TiMo4 [R-3m], Sc substituting for Ti, 1 in 7
functional: HSE12s
density of states within about 0.4 eV of the Fermi energy: 0.487 states/eV per atom

Sn2O3, Bi_{Sn} (6-fold site) in a sheet, 1 of 12 replaced
functional: DFT-HSE06
remark: doubtful
conduction band minimum below the vacuum level: 5.65 eV

Li3Ba3SbBi2 [P-62m]
functional: WC
effective mass of electrons: 0.24 m₀

Zr5Se4 (110) [I4/m], film thickness 14.6 Å
functional: DFT-PBEsol
theoretical electronic band gap: 0.00 eV

HfZrIr4Zn2 [P4/mmm], Sc substituting for Zr, 1 in 4
functional: DFT-r2SCAN
substitutional energy: -0.06 eV

K2SnZrSe4 [P2/m], neutral Se vacancy (next to 3 K, 1 Sn and 2 Zr), 32-atom cell, from the pure elements
functional: DFT-PBEsol
formation energy E_f: 3.29 eV

Mg3HfNi4 [P4/mmm], (110) surface, 10.9 Å film
functional: DFT-PBEsol
vacuum work function: 4.11 eV

SmNi2Si2 [I4/mmm]
functional: HSE12s
density of states within about 0.4 eV of the Fermi energy: 0.518 states/eV per atom
spin polarization around the Fermi energy: 56.65 %
largest local magnetic moment (spin contribution): 5.773 μB

Mg3Pd4Al [I4/mmm], neutral Al-on-Pd antisite, 32-atom cell
functional: optB86b-vdW
density of states within about 0.4 eV of the Fermi energy: 0.358 states/eV per atom

ScCrO4 [Cmcm], chromium-site vanadium, 1 of 6 replaced
functional: r2SCAN+rVV10
density of states within about 0.4 eV of the Fermi energy: 0.266 states/eV per atom
spin polarization around the Fermi energy: 99.95 %
total spin magnetic moment of the cell: 5 μB
largest local magnetic moment (spin contribution): 0.847 μB

Sr2Pd4CuGa3 [P-4m2]
functional: DFT-r2SCAN
a: 4.346 angstrom
cell length c: 10.35 angstrom

SrAu4Sn [F-43m], neutral Sn vacancy, 24-atom cell
functional: DFT-r2SCAN
average outward displacement of the defect's nearest neighbors: -0.019 angstrom
maximum host-atom displacement Δr_max: 0.135 angstrom

W2N3 [P63/mmc], F_{N} (6-fold site), 16.7% F doping
functional: HSE03
density of states within about 0.4 eV of the Fermi energy: 0.385 states/eV per atom

Sr4Mg3Zn2 [C2/m], (110) surface, 17.0 Å film
functional: DFT-HSE06
theoretical electronic band gap: 0.00 eV

Tl2ReCl2Br4 (001) [C2/m], film thickness 11.8 Å
functional: DFT-HSE06
remark: not the ground state
specific surface energy: 0.03 J m-2

Cd4Se3Te [Pm]
functional: GW (G0W0 from PBEsol)
theoretical widest gap in the density of states around EF: 0.730 eV
theoretical energy separation between the highest filled and lowest empty states: 0.730 eV

Zr5NiPt2 [P-4m2]
functional: EAM (force field)
remark: doubtful: the cell and its end members may not have kept one structure
energy of mixing ΔE_mix (reference states: Zr5Pt3 and Zr5Ni3, both in space group P-4m2): -2.207 meV/atom

V2FeGa [Ama2], (110) surface, 5.6 Å film
functional: PET-OMat-S (machine-learned potential)
specific surface energy: 2.12 J m-2

2H-TaSe2, Nb_{Ta}, 1 of 8 replaced
functional: rev-vdW-DF2
remark: doubtful: the cells may differ in a second way, such as a distortion that only some of them made, so their differences needn't come from the stated change
density of states within about 0.4 eV of the Fermi energy: 0.655 states/eV per atom

Y8As4PSe3 [R-3m], neutral P-on-As antisite (site 1 of 2), 32-atom cell
functional: DFT (LDA)
density of states within about 0.4 eV of the Fermi energy: 0.295 states/eV per atom

LaZn2Al2 [I4/mmm], Hg substituting for Al, 1 in 10
functional: DFT-PBEsol
density of states within about 0.4 eV of the Fermi energy: 0.362 states/eV per atom

TaMo3S4Te4 [Pm], Sb_{Te} (site 3 of 4), 1 of 8 replaced
functional: DFT-HSE06
density of states within about 0.4 eV of the Fermi energy: 0.214 states/eV per atom

TaMoC2 [P-6], neutral Ta vacancy (site 2 of 3), 36-atom cell
functional: SCAN
density of states within about 0.4 eV of the Fermi energy: 0.361 states/eV per atom

In3Ga4AsSb6 [Cm], neutral In_{Sb} (site 3 of 6), 42-atom host supercell
functional: DFT (LDA)
theoretical energy separation between the highest filled and lowest empty states: 0.000 eV

CaPd2NiGa4 [R-3m], Co substituting for Pd, 1 in 8
functional: vdW-DF2
remark: doubtful: it includes the strain energy of another functional's geometry
substitutional energy: 0.66 eV

BeAg2SnS4 [I-4]
functional: PET-MAD-S 1.6 (machine-learned potential)
cell volume per atom: 21.3 Å³/atom

Zr2Ta3Si4 [P21/c]
functional: DFT-PBEsol
ΔEf: -0.89 eV per atom

TaPd7 [C2/m], Au substituting for Pd (next to 8 Pd and 4 Ta), 1 in 28
functional: PET-MAD-S 1.6 (machine-learned potential)
substitutional energy: 0.57 eV

ilmenite ZnSnO3 (0001), film thickness 9.4 Å
functional: HSE06@PBE
theoretical electronic band gap: 3.86 eV
experiment: bulk ZnSnO3 (R-3): optical gap 3.7 eV (at an unstated temperature, by optical absorption)

baddeleyite-type TaNO, Sb_{N}, 1 of 16 replaced
functional: DFT-HSE06
substitutional energy: 9.66 eV

SrIr2SnSb (100) [P4/nmm], film thickness 8.8 Å
functional: MACE-MPA-0 (machine-learned potential)
specific surface energy: 0.80 J m-2

AuNiSb (110) [F-43m], film thickness 8.5 Å
functional: DFT-HSE06
density of states within about 0.2 eV of the Fermi energy: 0.387 states/eV per atom